DFT results

Q: What does LAK give for ordered GeS0.2Se0.2Te0.6 in R3m, rhombohedral?
A: The calculated minimum direct band gap is 1.022 eV.

Task: estimate the HSE06+D3(BJ) result for ordered SnS1.5Se0.5 in P-1, triclinic ((100) biaxial strain, ε = +1.6%).
Answer: calculated minimum direct band gap 1.433 eV, strain energy 5.651 meV per atom and mean in-plane normal stress in the tension-positive convention 2.418 GPa

Q: What does HSE12 give for Cs2Sn2PSb in P3m1?
A: The calculated minimum direct band gap is 0.830 eV.

Q: What does HSE06 hybrid DFT give for YTlSe2 in P63/mmc, hexagonal?
A: The calculated minimum direct band gap is 2.855 eV.

Q: What does DSH give for MgS in P63/mmc, hexagonal (with the lattice vectors of MgSe)?
A: The calculated minimum direct band gap is 4.034 eV.

In the lab, unstrained C (Fd-3m) shows a smallest direct gap of 7.3 eV (ultraviolet reflectance with Kramers-Kronig analysis).
Task: estimate the HSE06 hybrid DFT result for diamond (C) ((110) biaxial strain, ε = +2.4%).
Answer: calculated minimum direct band gap 6.320 eV

Task: estimate the HSE06+D3(BJ) result for Mo3S4SeTe in Cm, monoclinic (at 6 GPa).
Answer: calculated minimum direct band gap 1.750 eV

Task: estimate the HSE06 hybrid DFT result for ordered Mg0.25Zn0.75S0.5Se0.5 in Fmm2, orthorhombic.
Answer: calculated minimum direct band gap 2.990 eV

Task: estimate the HSE06 hybrid DFT result for ordered Mg0.75Cd0.25O in P3m1, trigonal (with the lattice vectors of Mg3ZnO4).
Answer: calculated minimum direct band gap 2.735 eV

Q: What does HSE06 hybrid DFT give for BeZnSeTe in Pmm2?
A: The calculated minimum direct band gap is 2.335 eV.

Task: estimate the HSE06 hybrid DFT result for ordered Cs0.5K0.5SbO2 in C2, monoclinic.
Answer: calculated minimum direct band gap 3.423 eV

In experiments on BP (F-43m), the smallest direct gap is 4.25 eV (film, photo- and electroreflectance).
Q: What does GW (G0W0 from HSE06) give for cubic BP?
A: The calculated minimum direct band gap is 4.718 eV.